{"formula": "Ni2Ge", "sg": "P63/mmc", "case": "on the lattice of Ni2In", "xc": "rev-vdW-DF2", "mean density of states in a window of roughly ±0.2 eV centred on EF [states/eV per atom]": 0.804, "largest atomic spin magnetic moment [μB]": 0.000}
{"formula": "TmFe2In", "sg": "Fm-3m", "xc": "GGA-PBEsol", "mean density of states in a window of roughly ±0.2 eV centred on EF [states/eV per atom]": 2.268, "mean Fermi velocity ⟨vF⟩ [10⁵ m/s]": 1.504, "DOS spin polarization near EF [%]": -74.71, "largest atomic spin magnetic moment [μB]": 2.204, "G_Hill [GPa]": 36.69, "VRH Young's modulus [GPa]": 96.89}
{"formula": "Sr2FeTaO6", "sg": "P4/mmm", "case": "+4.5% shear strain between [100] and [001]", "xc": "GGA-PBEsol", "mean density of states in a window of roughly ±0.2 eV centred on EF [states/eV per atom]": 0.267, "DOS spin polarization near EF [%]": -42.78, "largest atomic spin magnetic moment [μB]": 3.035, "E_strained − E_unstrained [meV/atom]": 6.521, "shearing stress [GPa]": 3.777}
{"formula": "rocksalt TiC", "xc": "GGA-PBE", "mean density of states in a window of roughly ±0.2 eV centred on EF [states/eV per atom]": 0.147}
{"formula": "CaZn2Sb2", "sg": "P-3m1", "case": "at 2 GPa", "xc": "GGA-PBE", "mean density of states in a window of roughly ±0.2 eV centred on EF [states/eV per atom]": 0.041}
{"formula": "TaMoSe2Te2", "sg": "P3m1", "xc": "GGA-PBEsol", "mean density of states in a window of roughly ±0.2 eV centred on EF [states/eV per atom]": 0.520}
{"formula": "TiMo3Ru4", "sg": "Cmmm", "xc": "GGA-PBEsol", "mean density of states in a window of roughly ±0.2 eV centred on EF [states/eV per atom]": 0.625}
{"formula": "CaZrPt2Pb", "sg": "Cmmm", "case": "at 2 GPa", "xc": "r2SCAN+rVV10", "remark": "doubtful: the k-mesh, or the interpolation on it, may be too coarse", "mean density of states in a window of roughly ±0.2 eV centred on EF [states/eV per atom]": 0.464}
{"formula": "Ta", "sg": "Im-3m", "xc": "SCAN", "mean density of states in a window of roughly ±0.2 eV centred on EF [states/eV per atom]": 1.275, "mean Fermi velocity ⟨vF⟩ [10⁵ m/s]": 6.391, "G_Hill [GPa]": 61.11, "VRH Young's modulus [GPa]": 167.3, "second-order elastic constant C11 [GPa]": 296.1, "second-order elastic constant C12 [GPa]": 170.1, "measured": "shear modulus = 68.9 GPa (fiber), Young's modulus = 186.33 GPa (0.08 mm wire), C11 = 267 GPa (bcc), C12 = 160.9 GPa (single crystal, 298 K, ultrasonic pulse superposition)"}
{"formula": "Si5C", "sg": "I-4m2", "case": "+2% strain along the [001] axis, no transverse cell relaxation", "xc": "revTPSS", "mean density of states in a window of roughly ±0.2 eV centred on EF [states/eV per atom]": 0.058}
{"formula": "Zr3CN", "sg": "R-3", "xc": "WC", "mean density of states in a window of roughly ±0.2 eV centred on EF [states/eV per atom]": 0.730}
{"formula": "TiWNb3Ru5", "sg": "Pm", "xc": "GGA-PBE", "mean density of states in a window of roughly ±0.2 eV centred on EF [states/eV per atom]": 0.661}
{"formula": "CrZrN2", "sg": "P4/mmm", "xc": "r²SCAN", "mean density of states in a window of roughly ±0.2 eV centred on EF [states/eV per atom]": 0.327, "mean Fermi velocity ⟨vF⟩ [10⁵ m/s]": 5.814, "DOS spin polarization near EF [%]": 42.45, "G_Hill [GPa]": 154.6, "VRH Young's modulus [GPa]": 380.6, "second-order elastic constant C11 [GPa]": 450.4}
{"formula": "Zr3NbN4", "sg": "Cmmm", "xc": "GGA-PBE", "mean density of states in a window of roughly ±0.2 eV centred on EF [states/eV per atom]": 0.377}
{"formula": "RuO2", "sg": "P42/mnm", "case": "(001) plane strained biaxially by -2.4%", "xc": "GGA-PBEsol", "mean density of states in a window of roughly ±0.2 eV centred on EF [states/eV per atom]": 0.517, "E_strained − E_unstrained [meV/atom]": 16.80, "mean in-plane stress σ∥ (positive = tensile) [GPa]": -11.28}
{"formula": "RbAuTe2", "sg": "P63/mmc", "xc": "GGA-PBEsol", "mean density of states in a window of roughly ±0.2 eV centred on EF [states/eV per atom]": 1.018}
{"formula": "Ga2NP", "sg": "P-6m2", "xc": "DFT-LDA", "remark": "doubtful", "mean density of states in a window of roughly ±0.2 eV centred on EF [states/eV per atom]": 0.096}
{"formula": "Cr2Te2P", "case": "sheet", "xc": "r²SCAN", "remark": "not the ground state", "mean density of states in a window of roughly ±0.2 eV centred on EF [states/eV per atom]": 0.316, "DOS spin polarization near EF [%]": 62.89, "largest atomic spin magnetic moment [μB]": 3.063}
{"formula": "Mo4CoNi", "sg": "R-3m", "case": "at 6 GPa", "xc": "DFT-LDA", "mean density of states in a window of roughly ±0.2 eV centred on EF [states/eV per atom]": 1.256, "largest atomic spin magnetic moment [μB]": 0.001}
{"formula": "Zr2CN", "sg": "P-3m1", "xc": "r²SCAN", "mean density of states in a window of roughly ±0.2 eV centred on EF [states/eV per atom]": 0.300, "mean Fermi velocity ⟨vF⟩ [10⁵ m/s]": 5.352}
{"formula": "HfMoSe3Te", "sg": "P3m1", "xc": "r²SCAN", "mean density of states in a window of roughly ±0.2 eV centred on EF [states/eV per atom]": 0.281}
{"formula": "RuPdGe2", "sg": "P21", "xc": "r²SCAN", "remark": "doubtful", "mean density of states in a window of roughly ±0.2 eV centred on EF [states/eV per atom]": 0.158}
{"formula": "TiMo6", "sg": "Fmmm", "case": "(010) plane strained biaxially by -1.6%", "xc": "GGA-PBEsol", "mean density of states in a window of roughly ±0.2 eV centred on EF [states/eV per atom]": 0.703, "E_strained − E_unstrained [meV/atom]": 10.84, "mean in-plane stress σ∥ (positive = tensile) [GPa]": -6.902}
{"formula": "TaRuNiAl", "sg": "P4mm", "xc": "GGA-PBEsol", "mean density of states in a window of roughly ±0.2 eV centred on EF [states/eV per atom]": 0.873, "mean Fermi velocity ⟨vF⟩ [10⁵ m/s]": 3.129, "G_Hill [GPa]": 61.16, "VRH Young's modulus [GPa]": 167.2, "second-order elastic constant C11 [GPa]": 268.2, "second-order elastic constant C12 [GPa]": 147.3}